First-principles data

Compound; Symmetry; Functional; Remark; Calculated bandgap [eV]; expt.
Mg3ReH7; P63/mmc, No. 194; DD-r2SCANH with spin-orbit coupling; -; 4.30; -
vanadium monoxide (VO); Pmmn, No. 59; HSE06 hybrid DFT; -; 3.32; -
rubidium perrhenate (RbReO4); I41/a, No. 88; HSE06 hybrid DFT; -; 6.00; -
ZnAlF5·2H2O; Imma, No. 74; HSE06 hybrid DFT; -; 7.61; -
RaLu2O4; Cmcm, No. 63; PBE0; -; 5.17; -
La3SbO7; Cmcm, No. 63; HSE06 hybrid DFT; -; 4.62; -
SrLa2Se4; I-42d, No. 122; G0W0 with spin-orbit coupling; -; 3.10; -
defect chalcopyrite zinc thiogallate; -; an optimally tuned hybrid with spin-orbit coupling; -; 4.04; -
TiGeTe6; C2/m, No. 12; r2SCAN+rVV10; -; 0.38; -
Zn3WN4; Pmn21; HSE06 hybrid DFT; -; 3.83; band gap 4.0 eV (powder, diffuse reflectance)
Cd2P3Cl; C2/c, No. 15; HSE06 hybrid DFT; -; 1.92; band gap 1.87 eV (powder)
NaSr2NdTi4O12; P-42m, No. 111; HSE06 hybrid DFT; 4f levels left out; 3.47; -
Cd2SnGeP4; I-4; HSE06 hybrid DFT; -; 1.47; -
La2ZnTi3O10; I-4m2, No. 119; HSE06 hybrid DFT; -; 3.70; -
ordered ZnSe0.5S0.5; I-42d, No. 122; HSE06 hybrid DFT; -; 2.75; -
AuInSe2; I-42d; TASK; -; 0.00; -
SrTi2Nb2O6; P4/mmm; HSE06 hybrid DFT; -; 0.00; -
MgCdSi2P4; I-4, No. 82; r2SCAN+rVV10; -; 1.66; -
SrY2Se4; Pnma, No. 62; HSE06 hybrid DFT; -; 2.22; -
Te2SeO7; Pmn21, No. 31; DD-r2SCANH with spin-orbit coupling; -; 5.52; -
NdHfSbO6; P312, No. 149; HSE06 hybrid DFT; 4f levels left out; 5.24; -
CdGaSbS; Pmn21, No. 31; DD-r2SCANH with spin-orbit coupling; -; 1.06; -
Nd(HCO2)(SO4)·H2O; P41, No. 76; HSE06 hybrid DFT; 4f levels left out; 6.56; -
Ag2MgGeTe4; I-42m; HSE06 hybrid DFT; -; 0.81; -
Bi3AlS6; P21/m, No. 11; HSE06 hybrid DFT; -; 1.87; -
Ba3Lu4O9; R3, No. 146; an optimally tuned hybrid with spin-orbit coupling; -; 5.74; band gap 5.64 eV (powder, diffuse reflectance)
Bi2FeO6; P312; r2SCAN+U; -; 0.00; -
PbZrO4; P2/c, No. 13; r2SCAN meta-GGA; -; 2.28; -
ThNiSn; F-43m, No. 216; r2SCAN meta-GGA; -; 0.47; -
ZnGaON; Pmc21, No. 26; HSE06 hybrid DFT; -; 1.79; -
Sc3AlO6; R-3, No. 148; DD-r2SCANH; -; 7.42; -
NbO(AsO4); P4/n, No. 85; HSE06 hybrid DFT; -; 4.74; -